Calculations on CdBe3S3Se [Pmm2] (+1.5% uniaxial strain along [100]) with DFT (LDA) (remark: without LO-TO splitting) yield a highest-frequency Γ mode without LO–TO splitting of 614 cm^-1.
Calculations on K$_{2}$TeCl$_{4}$I$_{2}$ [I4/m] with DFT-PBEsol (remark: without LO-TO splitting) yield a highest-frequency Γ mode without LO–TO splitting of 260 cm^-1.
Calculations on GaBrI2 [Cm] with HSE06+D3 (remark: without LO-TO splitting) yield a highest-frequency Γ mode without LO–TO splitting of 303 cm^-1.
Calculations on SnTi$_{2}$ [I4/mmm] (+1.2% shear strain between [001] and [100]) with rev-vdW-DF2 (remark: without LO-TO splitting) yield a highest-frequency Γ mode without LO–TO splitting of 251 cm^-1.
Calculations on Nb5Ag [Cmmm] (-1.5% uniaxial strain along [100]) with DFT-HSE06 (remark: without LO-TO splitting) yield a highest-frequency Γ mode without LO–TO splitting of 237 cm^-1.
With DFT-PBEsol, we obtain for Al$_{2}$GaN$_{3}$ [I$\bar{4}$m2] (remark: without LO-TO splitting) a highest-frequency Γ mode without LO–TO splitting of 765 cm^-1.
With MACE-MPA-0 (machine-learned potential), we obtain for SnMgPb$_{2}$Te$_{4}$ [R$\bar{3}$m] (remark: without LO-TO splitting) a highest-frequency Γ mode without LO–TO splitting of 204 cm^-1.
With DFT (LDA), we obtain for Al$_{3}$Ni$_{5}$ [Cmmm] (remark: without LO-TO splitting) a highest-frequency Γ mode without LO–TO splitting of 416 cm^-1.
Calculations on Hg$_{3}$PbTeSe$_{3}$ [Cm] with DFT-r2SCAN (remark: without LO-TO splitting) yield a highest-frequency Γ mode without LO–TO splitting of 183 cm^-1.
Calculations on lead diselenide [I4/mcm] (+1.5% biaxial strain in the (001) plane, other dimensions held) with DFT-PBEsol (remark: without LO-TO splitting) yield a highest-frequency Γ mode without LO–TO splitting of 254 cm^-1.
With r2SCAN+D3(BJ), we obtain for HSF [P2$_{1}$2$_{1}$2$_{1}$] (remark: doubtful: it relaxed to a cell whose proportions differ from the given one's by over 8%; without LO-TO splitting) a highest-frequency Γ mode without LO–TO splitting of 2677 cm^-1.
With DFT-PBEsol, we obtain for PtTa$_{7}$ [I4/mmm] (-0.5% uniaxial strain along [100]) (remark: without LO-TO splitting) a highest-frequency Γ mode without LO–TO splitting of 190 cm^-1.
Calculations on zinc blende manganese telluride with DFT-r2SCAN (remark: not the ground state; without LO-TO splitting) yield a highest-frequency Γ mode without LO–TO splitting of 178 cm^-1. Experimentally, MnTe (F-43m) has a highest zone-centre phonon of 190 cm⁻¹ (film, 17 K, Raman scattering).
Calculations on TaZr$_{3}$C$_{2}$N$_{2}$ [R$\bar{3}$m] with DFT-HSE06 (remark: without LO-TO splitting) yield a highest-frequency Γ mode without LO–TO splitting of 667 cm^-1.
Calculations on InB$_{3}$SbAs$_{3}$ [Pm] with DFT-HSE06 (remark: without LO-TO splitting) yield a highest-frequency Γ mode without LO–TO splitting of 679 cm^-1.
With DFT-PBEsol, we obtain for AgPdO$_{2}$ [Pmmm] (-2% biaxial strain in the (001) plane) (remark: without LO-TO splitting) a highest-frequency Γ mode without LO–TO splitting of 546 cm^-1.
With DFT-PBEsol, we obtain for Ba$_{2}$OPo [P4/nmm] (remark: without LO-TO splitting) a highest-frequency Γ mode without LO–TO splitting of 366 cm^-1.
Calculations on Cd$_{4}$SSe$_{3}$ [Pmn2$_{1}$] (at 6 GPa) with DFT-r2SCAN (remark: without LO-TO splitting) yield a highest-frequency Γ mode without LO–TO splitting of 306 cm^-1.
With DFT-r2SCAN, we obtain for Al$_{5}$GaAs$_{6}$ [P$\bar{4}$m2] (remark: without LO-TO splitting) a highest-frequency Γ mode without LO–TO splitting of 397 cm^-1.
With DFT-r2SCAN, we obtain for SnAg$_{2}$BaS$_{2}$Se$_{2}$ [C2] (+2% biaxial strain in the (001) plane) (remark: without LO-TO splitting) a highest-frequency Γ mode without LO–TO splitting of 338 cm^-1.
With PET-MAD-S 1.6 (machine-learned potential), we obtain for Ti3Ru2Cu [P4/mmm] (remark: without LO-TO splitting) a highest-frequency Γ mode without LO–TO splitting of 280 cm^-1.
Calculations on PtTa [Pmma] (-1% uniaxial strain along [001]) with DFT-HSE06 (remark: without LO-TO splitting) yield a highest-frequency Γ mode without LO–TO splitting of 178 cm^-1.
With DFT-PBEsol, we obtain for AlGaScN$_{3}$ [Imm2] (-1.5% uniaxial strain along [010]) (remark: without LO-TO splitting) a highest-frequency Γ mode without LO–TO splitting of 626 cm^-1.
With DFT-PBEsol, we obtain for NbMg$_{5}$O$_{6}$ [C2/m] (remark: without LO-TO splitting) a highest-frequency Γ mode without LO–TO splitting of 563 cm^-1.